DFT results

| Formula | Symmetry | System | experimental value | Theory | Remark | Result |
|---|---|---|---|---|---|---|
| Mn2Co3Pt3 | #115 | - | - | RPBE | - | density of electronic states g(E) within roughly 0.2 eV on either side of the Fermi level 1.288 states/eV per atom; electron spin polarization in an energy window around EF -18.91 %; maximum local spin moment 3.425 μB |
| CuFeOSe | #156 | - | - | DFT (PBE) | not the ground state | density of electronic states g(E) within roughly 0.2 eV on either side of the Fermi level 0.651 states/eV per atom; average Fermi velocity 2.185 10⁵ m/s; electron spin polarization in an energy window around EF -51.90 %; maximum local spin moment 3.278 μB |
| In4GaAs2Bi3 | #119 | - | - | DFT (PBE) | doubtful | density of electronic states g(E) within roughly 0.2 eV on either side of the Fermi level 0.131 states/eV per atom |
| TiVMoN3 | #156 | pressure: 4.5 GPa | - | DFT (PBEsol) | - | density of electronic states g(E) within roughly 0.2 eV on either side of the Fermi level 0.513 states/eV per atom |
| TiVCo2 | #25 | +2.4% biaxial (001) strain at constant perpendicular cell length | - | DFT-LDA | - | density of electronic states g(E) within roughly 0.2 eV on either side of the Fermi level 1.404 states/eV per atom; average Fermi velocity 2.215 10⁵ m/s |
| Hf4TiN5 | I4/mmm | - | - | DFT (PBEsol) | - | density of electronic states g(E) within roughly 0.2 eV on either side of the Fermi level 0.340 states/eV per atom |
| L10 FeNi | #123 | -2% uniaxial strain parallel to [110] | unstrained Fe0.5Ni0.5 (alloy, Fm-3m): ordered moment = 2.54 μB (single crystal, for Fe, 300 K, disordered, neutron scattering) | DFT (r2SCAN) | - | density of electronic states g(E) within roughly 0.2 eV on either side of the Fermi level 0.588 states/eV per atom; average Fermi velocity 5.305 10⁵ m/s; electron spin polarization in an energy window around EF -54.67 %; maximum local spin moment 2.939 μB; strain energy Es 0.916 meV/atom; tension-positive uniaxial stress -1.670 GPa |
| TaSnSe4 | #164 | - | - | DFT (r2SCAN) | - | density of electronic states g(E) within roughly 0.2 eV on either side of the Fermi level 0.330 states/eV per atom |
| LaPt4In | #216 | -1% (001) biaxial strain | - | PW91 | - | density of electronic states g(E) within roughly 0.2 eV on either side of the Fermi level 0.455 states/eV per atom |
| V6OsGe | #200 | +3% uniaxial strain parallel to [110] | - | DFT (PBE) | - | density of electronic states g(E) within roughly 0.2 eV on either side of the Fermi level 0.880 states/eV per atom; strain energy Es 8.462 meV/atom; tension-positive uniaxial stress 6.641 GPa |
| In4N3As | #25 | pressure: 10 GPa | - | TPSS | - | density of electronic states g(E) within roughly 0.2 eV on either side of the Fermi level 0.102 states/eV per atom |
| HfWZr2Si4 | #6 | -2% uniaxial strain parallel to [010] | - | DFT (PBE) | - | density of electronic states g(E) within roughly 0.2 eV on either side of the Fermi level 0.436 states/eV per atom |
| TiTaSi4 | F222 | - | - | AM05 | - | density of electronic states g(E) within roughly 0.2 eV on either side of the Fermi level 0.260 states/eV per atom |
| tungsten monocarbide | #216 | - | - | SCAN | - | density of electronic states g(E) within roughly 0.2 eV on either side of the Fermi level 0.478 states/eV per atom; average Fermi velocity 4.744 10⁵ m/s |
| AsMn2SbO6 | R3m | +3% biaxial strain in the (0001) plane, other dimensions held | - | DFT (PBEsol) | - | density of electronic states g(E) within roughly 0.2 eV on either side of the Fermi level 0.164 states/eV per atom; electron spin polarization in an energy window around EF 100 %; maximum local spin moment 3.764 μB |
| ReNiGe | F-43m | - | - | rSCAN | - | density of electronic states g(E) within roughly 0.2 eV on either side of the Fermi level 0.545 states/eV per atom; average Fermi velocity 4.096 10⁵ m/s; electron spin polarization in an energy window around EF 14.05 %; maximum local spin moment 1.906 μB |
| Cu | Im-3m | - | - | PW91 | - | density of electronic states g(E) within roughly 0.2 eV on either side of the Fermi level 0.316 states/eV per atom; average Fermi velocity 10.76 10⁵ m/s |
| NiTi2S2Se2 | #8 | -2% uniaxial strain parallel to [100] | - | DFT (PBEsol) | - | density of electronic states g(E) within roughly 0.2 eV on either side of the Fermi level 0.380 states/eV per atom; strain energy Es 2.972 meV/atom; tension-positive uniaxial stress -2.807 GPa |
| La3Si2 | #127 | -0.5% (110) biaxial strain | - | RPBE | - | density of electronic states g(E) within roughly 0.2 eV on either side of the Fermi level 1.095 states/eV per atom |
| NiAs-type chromium monoarsenide | #194 | - | CrAs (orthorhombic MnP-type, Pnma): ordered moment = 1.7 μB (powder, for Cr, neutron diffraction) | WC | - | density of electronic states g(E) within roughly 0.2 eV on either side of the Fermi level 0.594 states/eV per atom; electron spin polarization in an energy window around EF 23.50 %; maximum local spin moment 2.209 μB |
| Hf2S2SeTe | #156 | - | - | revPBE | - | density of electronic states g(E) within roughly 0.2 eV on either side of the Fermi level 0.315 states/eV per atom |
| PbSn | P4/mmm | - | - | DFT (PBE) | doubtful | density of electronic states g(E) within roughly 0.2 eV on either side of the Fermi level 0.606 states/eV per atom; average Fermi velocity 11.83 10⁵ m/s |
| PdNi3Ge2Si2 | #6 | - | - | DFT (PBE) | - | density of electronic states g(E) within roughly 0.2 eV on either side of the Fermi level 0.321 states/eV per atom |
| CoNiAl2 | P4/mmm | - | - | DFT (PBEsol) | - | density of electronic states g(E) within roughly 0.2 eV on either side of the Fermi level 0.616 states/eV per atom; average Fermi velocity 4.045 10⁵ m/s; electron spin polarization in an energy window around EF -1.78 %; maximum local spin moment 0.340 μB |